Simulation summary

Task: estimate the PBE+U result for K2Ni3O4 (space group C2/c).
Answer: lattice constant a 14.52 angstrom, lattice constant b 6.405 angstrom, cell length c 5.799 angstrom and β (conventional cell) 101.4 deg

Q: What does rev-vdW-DF2 give for VReSe4 (space group P-6m2) (at 4.5 GPa)?
A: The lattice constant a is 3.243 angstrom, the cell length c is 11.96 angstrom, the ρ_calc is 8.425 g/cm³, the ⟨dNN⟩ is 2.488 angstrom, the smallest first-neighbour distance of vanadium is 2.452 angstrom and the longest V bond length in the first coordination shell is 2.452 angstrom.

Q: What does GGA-PBE give for PtPdNi2Si4 (space group Pm) (+1% biaxial strain in the (100) plane)?
A: The lattice constant a is 5.366 angstrom, the lattice constant b is 3.483 angstrom, the cell length c is 5.935 angstrom, the ρ_calc is 7.953 g/cm³, the ⟨dNN⟩ is 2.351 angstrom and the smallest first-neighbour distance of platinum is 2.411 angstrom.

Q: What does GGA-PBE give for Mn2Al3Si2 (space group Pnma)?
A: The lattice constant a is 7.640 angstrom, the lattice constant b is 4.145 angstrom and the cell length c is 11.91 angstrom.

Q: What does GGA-PBE give for Sr2HfSnO6 (space group P4/mmm)?
A: The lattice constant a is 4.137 angstrom, the cell length c is 8.214 angstrom, the ρ_calc is 6.716 g/cm³ and the ⟨dNN⟩ is 2.226 angstrom.

In experiments on CdCl2 (R-3m), a = 3.854 Å (CdCl2 type) and the density is 4.047 g/cm³ (298 K, specific gravity).
Q: What does PBE+D3(BJ) give for CdCl2 (space group R-3m)?
A: The lattice constant a is 3.858 angstrom, the cell length c is 17.46 angstrom, the ρ_calc is 4.057 g/cm³ and the ⟨dNN⟩ is 2.655 angstrom.

Task: estimate the GGA-PBE result for SnBiSbTe4 (space group I-4m2).
Answer: lattice constant a 6.274 angstrom, cell length c 12.42 angstrom, ρ_calc 6.521 g/cm³ and ⟨dNN⟩ 3.100 angstrom

Task: estimate the GGA-PBEsol result for Ag2FBr (space group Amm2) (at 8 GPa).
Answer: lattice constant a 3.843 angstrom, lattice constant b 3.636 angstrom, cell length c 9.370 angstrom, ρ_calc 7.981 g/cm³ and ⟨dNN⟩ 2.438 angstrom

Task: estimate the GGA-PBEsol result for InGaCuO4 (space group R3m) (-1% uniaxial strain along [0001]).
Answer: lattice constant a 3.395 angstrom, cell length c 24.31 angstrom, ρ_calc 6.408 g/cm³, ⟨dNN⟩ 1.965 angstrom, smallest first-neighbour distance of indium 2.175 angstrom and longest In bond length in the first coordination shell 2.245 angstrom

Q: What does GGA-PBE give for Cs3Rb3O2Br2 (space group Fmmm) (+3% biaxial strain in the (001) plane)?
A: The lattice constant a is 11.50 angstrom, the lattice constant b is 11.83 angstrom, the cell length c is 11.65 angstrom, the ρ_calc is 3.550 g/cm³, the ⟨dNN⟩ is 3.143 angstrom and the smallest first-neighbour distance of bromine is 4.092 angstrom.

Q: What does GGA-PBEsol give for CoPt2Ni3 (space group Cm) (+1.6% biaxial strain in the (100) plane)?
A: The lattice constant a is 10.86 angstrom, the lattice constant b is 2.677 angstrom, the cell length c is 5.224 angstrom, the ρ_calc is 14.03 g/cm³, the ⟨dNN⟩ is 2.522 angstrom and the smallest first-neighbour distance of platinum is 2.521 angstrom.

Task: estimate the GGA-PBE result for CuPt-ordered InGaSb2 (-2.25% biaxial strain in the (0001) plane).
Answer: lattice constant a 4.444 angstrom, cell length c 22.57 angstrom, ρ_calc 5.525 g/cm³, ⟨dNN⟩ 2.719 angstrom, smallest first-neighbour distance of antimony 2.686 angstrom and longest Sb bond length in the first coordination shell 2.861 angstrom

Q: What does GGA-PBE give for LaNi8Zn3 (space group I41/amd)?
A: The lattice constant a is 9.976 angstrom and the cell length c is 6.444 angstrom.

In the lab, TiO2 (rutile, P42/mnm) shows a density of 4.23 g/cm³.
Task: estimate the GGA-PBE result for TiO2 (space group P3121).
Answer: lattice constant a 5.751 angstrom, cell length c 6.320 angstrom, ρ_calc 2.198 g/cm³, ⟨dNN⟩ 1.820 angstrom, smallest first-neighbour distance of oxygen 1.820 angstrom and longest O bond length in the first coordination shell 1.821 angstrom

Task: estimate the GGA-PBE result for In2AlAs3 (space group P3m1).
Answer: lattice constant a 4.264 angstrom, cell length c 20.93 angstrom, ρ_calc 4.852 g/cm³ and ⟨dNN⟩ 2.573 angstrom

Q: What does GGA-PBE give for GaAl3B2As6 (space group Cm) (-1.5% biaxial strain in the (001) plane)?
A: The lattice constant a is 14.15 angstrom, the lattice constant b is 3.737 angstrom, the cell length c is 9.246 angstrom, the ρ_calc is 4.371 g/cm³, the ⟨dNN⟩ is 2.249 angstrom and the smallest first-neighbour distance of aluminum is 2.398 angstrom.

Task: estimate the PBE+D3(BJ) result for ZrSSe (space group C2/m) (+0.75% uniaxial strain along [010]).
Answer: lattice constant a 13.31 angstrom, lattice constant b 3.717 angstrom, cell length c 6.366 angstrom, ρ_calc 4.810 g/cm³, ⟨dNN⟩ 2.591 angstrom and smallest first-neighbour distance of selenium 2.676 angstrom

Q: What does GGA-PBEsol give for Zn3S2Se (space group Imm2) (-2% biaxial strain in the (010) plane)?
A: The lattice constant a is 3.777 angstrom, the lattice constant b is 11.76 angstrom, the cell length c is 5.339 angstrom, the ρ_calc is 4.752 g/cm³, the ⟨dNN⟩ is 2.323 angstrom and the smallest first-neighbour distance of zinc is 2.307 angstrom.

When GdRu2Si2 (I4/mmm) is measured, a = 4.165, c = 9.613 Å (tetragonal ThCr2Si2-type, 300 K, neutron powder diffraction).
Task: estimate the GGA-PBEsol result for GdRu2Si2 (space group I4/mmm).
Answer: lattice constant a 4.145 angstrom, cell length c 9.559 angstrom, ρ_calc 8.402 g/cm³ and ⟨dNN⟩ 2.521 angstrom

Task: estimate the GGA-PBE result for RuCo2Cu (space group Cm).
Answer: lattice constant a 8.605 angstrom, lattice constant b 2.549 angstrom, cell length c 4.467 angstrom, ρ_calc 9.752 g/cm³, ⟨dNN⟩ 2.515 angstrom and β (conventional cell) 100.9 deg

In the lab, HfO2 (phase not stated) at ambient pressure shows a density of 10.2 g/cm³.
Task: estimate the GGA-PBE result for cotunnite HfO2 (space group Pnma) (at 1.5 GPa).
Answer: lattice constant a 5.546 angstrom, lattice constant b 3.321 angstrom, cell length c 6.488 angstrom, ρ_calc 11.70 g/cm³, ⟨dNN⟩ 2.142 angstrom and smallest first-neighbour distance of oxygen 2.135 angstrom

Q: What does GGA-PBEsol give for Co2HfGa2 (space group I4/mmm) (+1% uniaxial strain along [001])?
A: The lattice constant a is 3.817 angstrom, the cell length c is 9.736 angstrom, the ρ_calc is 10.20 g/cm³, the ⟨dNN⟩ is 2.415 angstrom, the smallest first-neighbour distance of hafnium is 2.947 angstrom and the longest Hf bond length in the first coordination shell is 3.093 angstrom.

Task: estimate the GGA-PBEsol result for NaNbO2S (space group P4/mmm) (at 5 GPa).
Answer: lattice constant a 3.879 angstrom, cell length c 4.891 angstrom, ρ_calc 4.061 g/cm³, ⟨dNN⟩ 2.201 angstrom, smallest first-neighbour distance of sodium 2.743 angstrom and longest Na bond length in the first coordination shell 2.743 angstrom

In experiments on KCl (Fm-3m), a = 6.28 Å (298 K, x-ray diffraction) and the density is 1.98 g/cm³ (cubic, 298 K).
Task: estimate the GGA-PBE result for rock-salt KCl (space group Fm-3m).
Answer: lattice constant a 6.382 angstrom, ρ_calc 1.905 g/cm³ and ⟨dNN⟩ 3.191 angstrom

Q: What does r²SCAN give for Ge5Si3 (space group Pmm2) (-1.5% uniaxial strain along [100])?
A: The lattice constant a is 3.885 angstrom, the lattice constant b is 7.894 angstrom, the cell length c is 5.594 angstrom, the ρ_calc is 4.330 g/cm³, the ⟨dNN⟩ is 2.397 angstrom and the smallest first-neighbour distance of germanium is 2.391 angstrom.

Q: What does r²SCAN give for Sn7Ge3Si6 (space group Pm)?
A: The lattice constant a is 7.334 angstrom, the lattice constant b is 4.178 angstrom, the cell length c is 13.95 angstrom, the ρ_calc is 4.730 g/cm³, the ⟨dNN⟩ is 2.528 angstrom and the β (conventional cell) is 90.19 deg.

Task: estimate the GGA-PBE result for Li2MgSnGe2 (space group R3m) (+0.8% biaxial strain in the (0001) plane).
Answer: lattice constant a 4.536 angstrom, cell length c 21.98 angstrom, ρ_calc 3.843 g/cm³, ⟨dNN⟩ 2.687 angstrom, smallest first-neighbour distance of tin 2.680 angstrom and longest Sn bond length in the first coordination shell 3.324 angstrom

Q: What does r²SCAN give for Ta5V3N8 (space group Fmm2)?
A: The lattice constant a is 5.614 angstrom, the lattice constant b is 11.53 angstrom, the cell length c is 9.935 angstrom, the ρ_calc is 12.08 g/cm³, the ⟨dNN⟩ is 2.154 angstrom and the smallest first-neighbour distance of nitrogen is 2.138 angstrom.

Q: What does r²SCAN give for Cu2SiP2 (space group Pmmm)?
A: The lattice constant a is 3.275 angstrom, the lattice constant b is 3.768 angstrom, the cell length c is 6.140 angstrom, the ρ_calc is 4.759 g/cm³, the ⟨dNN⟩ is 2.346 angstrom and the smallest first-neighbour distance of copper is 2.263 angstrom.

Task: estimate the GGA-PBEsol result for BaCrSb2 (space group I4/mmm).
Answer: lattice constant a 4.321 angstrom, cell length c 24.64 angstrom, ρ_calc 6.248 g/cm³, ⟨dNN⟩ 2.986 angstrom, smallest first-neighbour distance of antimony 2.698 angstrom and longest Sb bond length in the first coordination shell 3.056 angstrom

Experiment gives BiCuSeO (P4/nmm) at ambient pressure a density of 8.9 g/cm³ (298 K, theoretical density from cell). Experiment gives BiCuSeO (tetragonal ZrCuSiAs type, P4/nmm) at ambient pressure a = 3.919, c = 8.907 Å (300 K, powder XRD).
Q: What does r²SCAN give for BiCuSeO (space group P4/nmm) (at 10 GPa)?
A: The lattice constant a is 3.838 angstrom, the cell length c is 8.580 angstrom, the ρ_calc is 9.657 g/cm³, the ⟨dNN⟩ is 2.369 angstrom, the smallest first-neighbour distance of bismuth is 2.292 angstrom and the longest Bi bond length in the first coordination shell is 2.292 angstrom.

Q: What does GGA-PBE give for Co2AgAl3 (space group Cm) (at 4.5 GPa)?
A: The lattice constant a is 9.112 angstrom, the lattice constant b is 2.801 angstrom, the cell length c is 6.492 angstrom, the ρ_calc is 6.435 g/cm³, the ⟨dNN⟩ is 2.443 angstrom and the smallest first-neighbour distance of silver is 2.502 angstrom.